{"formula": "trigonal TaPF", "sg": "P3m1", "xc": "PBE+D3(BJ)", "a [angstrom]": 3.233, "ρ [g/cm³]": 7.847, "average nearest-neighbour interatomic distance [angstrom]": 2.323}
{"formula": "orthorhombic tungsten molybdenum silicide (WMo2Si6)", "sg": "C222", "case": "+0.8% uniaxial strain along [010]", "xc": "PBEsol", "a [angstrom]": 4.579, "unit-cell edge length b [angstrom]": 7.994, "cell length c [angstrom]": 6.571, "ρ [g/cm³]": 7.514, "average nearest-neighbour interatomic distance [angstrom]": 2.554, "minimum distance from Mo to its nearest neighbors [angstrom]": 2.564}
{"formula": "rhombohedral ordered Sn0.2Ge0.8S0.6Te0.4", "sg": "R3m", "case": "-1.5% uniaxial strain along [1-100]", "xc": "rev-vdW-DF2", "a [angstrom]": 3.988, "cell length c [angstrom]": 51.79, "ρ [g/cm³]": 5.260, "average nearest-neighbour interatomic distance [angstrom]": 2.683, "minimum distance from Te to its nearest neighbors [angstrom]": 2.794, "maximum first-shell Te–neighbour separation r_max [angstrom]": 3.198}
{"formula": "monoclinic intermetallic PtNi4CuAl6", "sg": "Pm", "case": "+1% uniaxial strain along [010]", "xc": "PBEsol", "a [angstrom]": 6.489, "unit-cell edge length b [angstrom]": 2.950, "cell length c [angstrom]": 8.196, "ρ [g/cm³]": 7.324, "average nearest-neighbour interatomic distance [angstrom]": 2.490, "minimum distance from Ni to its nearest neighbors [angstrom]": 2.452}
{"formula": "TmAgGe", "sg": "P-62m", "case": "-1.5% biaxial strain in the (0001) plane", "measured": "unstrained TmAgGe (P-62m): a = 7.056, c = 4.145 Å (powder X-ray diffraction at room temperature)", "xc": "LDA", "a [angstrom]": 6.800, "cell length c [angstrom]": 4.246, "ρ [g/cm³]": 10.24, "average nearest-neighbour interatomic distance [angstrom]": 2.720, "minimum distance from Ge to its nearest neighbors [angstrom]": 2.624, "maximum first-shell Ge–neighbour separation r_max [angstrom]": 2.936}
{"formula": "orthorhombic intermetallic MnFePtNi", "sg": "Pmmm", "case": "-1.2% biaxial strain in the (001) plane", "xc": "LDA", "a [angstrom]": 3.542, "unit-cell edge length b [angstrom]": 3.551, "cell length c [angstrom]": 3.696, "ρ [g/cm³]": 13.02, "average nearest-neighbour interatomic distance [angstrom]": 2.508, "minimum distance from Pt to its nearest neighbors [angstrom]": 2.508}
{"formula": "Sc2InAl2N5", "sg": "Immm", "case": "at 6 GPa", "xc": "PBEsol", "a [angstrom]": 3.063, "unit-cell edge length b [angstrom]": 4.380, "cell length c [angstrom]": 15.21, "ρ [g/cm³]": 5.350, "average nearest-neighbour interatomic distance [angstrom]": 2.102, "minimum distance from N to its nearest neighbors [angstrom]": 2.058}
{"formula": "orthorhombic ordered Ba0.5Ca0.5VO3", "sg": "Cmcm", "xc": "PBE+U", "a [angstrom]": 7.782, "unit-cell edge length b [angstrom]": 7.931, "cell length c [angstrom]": 7.805}
{"formula": "monoclinic ordered CeCl1.5Br1.5", "sg": "Pm", "case": "-1.2% uniaxial strain along [010]", "xc": "PBE", "a [angstrom]": 7.736, "unit-cell edge length b [angstrom]": 4.260, "cell length c [angstrom]": 8.036, "ρ [g/cm³]": 4.462, "average nearest-neighbour interatomic distance [angstrom]": 2.949, "minimum distance from Cl to its nearest neighbors [angstrom]": 2.880}
{"formula": "orthorhombic La2NCl3", "sg": "Ibam", "case": "-0.5% biaxial strain in the (001) plane", "measured": "La2NCl3 (Ibam): a = 6.922, b = 13.758 Å (Guinier powder X-ray diffraction, on the paper's own axes)", "xc": "PBEsol", "a [angstrom]": 6.787, "unit-cell edge length b [angstrom]": 13.62, "cell length c [angstrom]": 6.085, "ρ [g/cm³]": 4.701, "average nearest-neighbour interatomic distance [angstrom]": 2.622, "minimum distance from Cl to its nearest neighbors [angstrom]": 2.882}
{"formula": "triclinic CrVOF5", "sg": "P1", "xc": "PBE+U", "a [angstrom]": 5.224, "unit-cell edge length b [angstrom]": 5.224, "cell length c [angstrom]": 13.41}
{"formula": "monoclinic ordered Ta0.25Nb0.75N", "sg": "Pm", "case": "+1% uniaxial strain along [010]", "xc": "PBE", "a [angstrom]": 5.631, "unit-cell edge length b [angstrom]": 3.256, "cell length c [angstrom]": 5.719, "ρ [g/cm³]": 8.168, "average nearest-neighbour interatomic distance [angstrom]": 2.053}
{"formula": "monoclinic TiMoGe2Si2", "sg": "C2", "xc": "PBEsol", "a [angstrom]": 4.760, "unit-cell edge length b [angstrom]": 8.371, "cell length c [angstrom]": 4.926, "ρ [g/cm³]": 6.655, "average nearest-neighbour interatomic distance [angstrom]": 2.548, "angle between the a and c axes of the conventional cell [°]": 118.6}
{"formula": "orthorhombic GeSc2Se2Te2", "sg": "Imm2", "xc": "PBE", "a [angstrom]": 5.651, "unit-cell edge length b [angstrom]": 5.809, "cell length c [angstrom]": 11.37, "ρ [g/cm³]": 5.121, "average nearest-neighbour interatomic distance [angstrom]": 2.715, "minimum distance from Ge to its nearest neighbors [angstrom]": 2.625}
{"formula": "monoclinic tantalum niobium vanadium oxide (TaNb2VO10)", "sg": "Pm", "xc": "PBE", "a [angstrom]": 3.995, "unit-cell edge length b [angstrom]": 3.793, "cell length c [angstrom]": 12.76, "ρ [g/cm³]": 4.963, "average nearest-neighbour interatomic distance [angstrom]": 1.831, "angle between the a and c axes of the conventional cell [°]": 90.04}
{"formula": "HfTiN2", "sg": "P4/mmm", "xc": "PBEsol", "a [angstrom]": 3.096, "cell length c [angstrom]": 4.361, "ρ [g/cm³]": 10.11, "average nearest-neighbour interatomic distance [angstrom]": 2.181, "minimum distance from Hf to its nearest neighbors [angstrom]": 2.181, "maximum first-shell Hf–neighbour separation r_max [angstrom]": 2.189}